Calculated properties

(010)-oriented InGa2N3 surface (Cmc21) / r²SCAN / surface energy σ: 1.68 J m-2
chalcopyrite copper gallium ditelluride, temperature: 300 / Boltzmann equation in r2SCAN / mean κ_lat at T = 300 K obtained by solving the phonon Boltzmann equation with r2SCAN force constants: 11.77 W m⁻¹ K⁻¹ / smallest principal value of the lattice thermal conductivity tensor at 300 K calculated with the r²SCAN functional: 11.8 W m⁻¹ K⁻¹ / lattice thermal conductivity anisotropy ratio κ_max/κ_min at 300 K (BTE, r2SCAN): 1.00 / mean relative spectral width of the phonon modes at 300 K from Boltzmann transport theory at the r²SCAN level: 1.00 % / coherence fraction κC/(κP + κC) at 300 K from r2SCAN BTE calculations: 1.00 % [experiment: thermal conductivity 5.5 W/(m K) (polycrystal, 97% dense, 300 K, absolute steady-state method)]
K2Fe4O7 (P-31m), gap: HSE06, wavelength: 248, thickness: 500 / r2SCAN+U / computed Kane energy at the minimum direct band gap: 0.00 eV
Zn(N3)2 (C2) / r²SCAN / max. k_t²: 5.04 % / piezoelectric charge coefficient d33 along the direction of its maximum: 20.2 pC/N / largest e33 over all crystal orientations: 0.26 C/m2 / maximum e31,f: 0.37 C/m2 / highest longitudinal piezoelectric g constant: 425.7 mV m/N / maximum energy harvesting figure of merit e31,f²/ε: 3.4 GPa
NbSeS (P-3m1) / r2SCAN+rVV10 / V/N: 21.0 A^3/atom
InGeO3 (P-31m) / r²SCAN / compression modulus: 117 GPa
Ta3O8 (Pmma) / r²SCAN (remark: the magnetic order is undecided) / site magnetic moment (max.): 0.22 μB / saturation magnetic polarisation Js: 0.08 T / magnitude of the spin polarisation of the Fermi-level density of states: 87 % / energy advantage of parallel spin alignment over the best alternative arrangement: 2 meV per magnetic atom
Ca4MnS5 (I-4) / r2SCAN+rVV10 / heat of formation: -1.90 eV per atom
Sr2Sc2(B2O5)(BO3)2 (P-1), (102) surface / r²SCAN / surface energy σ: 0.66 J m-2
Mg3CdSe4 (Pmn21), temperature: 300 / r²SCAN / phonon thermal conductivity along the c axis at 300 K from r2SCAN Boltzmann transport calculations: 7.36 W m⁻¹ K⁻¹
BiAs2S4 (P1) / r2SCAN+rVV10 / V/N: 24.6 A^3/atom
CuAlTe2 (copper aluminium ditelluride) (I-42d), temperature: 300, mass of: Cu, mass: 28.0 / Boltzmann equation in r2SCAN, with Cu's mass set to 28 / r2SCAN Boltzmann-transport lattice thermal conductivity κ_lat at 300 K, averaged over x, y and z, with the mass of one element artificially changed: 25.28 W m⁻¹ K⁻¹ / largest principal value of the r2SCAN BTE lattice thermal conductivity tensor at 300 K with the mass of one element artificially altered: 25.70 W m⁻¹ K⁻¹ / minimum over directions of the lattice thermal conductivity κl at 300 K from r2SCAN Boltzmann transport with mass substitution on one element: 24.46 W m⁻¹ K⁻¹ / r2SCAN-BTE phonon thermal conductivity anisotropy factor (highest/lowest direction) at 300 K after changing the atomic mass of one element: 1.05 / κ_lat (avg., isotopically pure, 300 K, r2SCAN-BTE, mass of one element modified): 26.48 W m⁻¹ K⁻¹ / mean fractional linewidth ⟨Γ/ω⟩ at T = 300 K from the phonon BTE (r2SCAN, one element assigned a different mass): 1.40 %
AcOBr (P4/nmm) / r²SCAN / phononic thermal conductivity κph parallel to the crystallographic a axis at 300 K from the BTE at the r2SCAN level: 6.66 W m⁻¹ K⁻¹ / r2SCAN lattice thermal conductivity κL in the b direction at 300 K from the phonon Boltzmann equation: 6.66 W m⁻¹ K⁻¹ / phonon thermal conductivity along the c axis at 300 K from r2SCAN Boltzmann transport calculations: 1.54 W m⁻¹ K⁻¹ / cutoff MFP giving half of the total lattice thermal conductivity at 300 K by the BTE with the r2SCAN meta-GGA: 18.5 nm / r2SCAN-BTE orientationally averaged lattice thermal conductivity at 300 K in the isotopically pure limit: 4.99 W m⁻¹ K⁻¹ / 4-phonon to total scattering rate ratio τ_4ph⁻¹/τ_tot⁻¹ for heat-carrying modes at 300 K (r2SCAN): 12.4 %
Sb3Te2 (P-3m1) / r²SCAN / density ρ: 6.19 g/cc / signed distance to the hull of all other phases (positive above): 6 meV atom⁻¹ / cohesive energy: 2.51 eV per atom / density of states at the Fermi level: 0.03 per eV per atom
PbSnTeO6 (P-31c) / r²SCAN / compression modulus: 103 GPa
CuPt2S4 (P2/m) / HSE06+D3 / V/N: 17.2 A^3/atom
Sc3Ni4Ge4 (Immm) / r²SCAN / hyperbolic window width ΔE: 0.00 eV / C* value in CIELAB colour space: 2 / perceptual lightness L*: 76 / color coordinate a*: -1 / CIELAB b*: 1 / plasma energy (minimum over polarisation directions): 2.11 eV
Ni2Ge3O8 (R-3m), temperature: 300 / r2SCAN+U (remark: without scattering by spins) / maximum directional κL at 300 K from the r2SCAN+U phonon Boltzmann transport equation: 17.84 W m⁻¹ K⁻¹ / r2SCAN+U BTE mean phonon thermal conductivity at 300 K neglecting phonon-isotope scattering: 14.93 W m⁻¹ K⁻¹ / r2SCAN+U phonon thermal conductivity in the a direction at 300 K from Boltzmann transport theory: 17.84 W m⁻¹ K⁻¹ / κ_lat,b (300 K, BTE, r²SCAN+U): 17.84 W m⁻¹ K⁻¹ / phonon thermal conductivity in the c direction at 300 K from the BTE with r2SCAN+U force constants: 7.97 W m⁻¹ K⁻¹
In4Se3S (R3m), carriers: electrons / HSE / smallest HSE06 direct gap between the first and second conduction bands near the band edge (up to 5 eV): 0.52 eV
Ba3MoO6 (R-3) / HSE / computed Eg: 3.76 eV
AuInTe2 (R-3m) / r2SCAN+rVV10 / density ρ: 8.99 g/cc / signed distance to the hull of all other phases (positive above): 90 meV atom⁻¹ / cohesive energy: 3.06 eV per atom / density of states at the Fermi level: 0.53 per eV per atom
Li3MgAu2 (P-3m1) / r²SCAN / net spin moment: 0.00 μ_B/atom
CaAg2O4 (I41/a) / evGW0 / computed Eg: 2.62 eV
(111)-oriented Ti6IrGa surface (Pm-3) / LDA / surface energy σ: 2.34 J m-2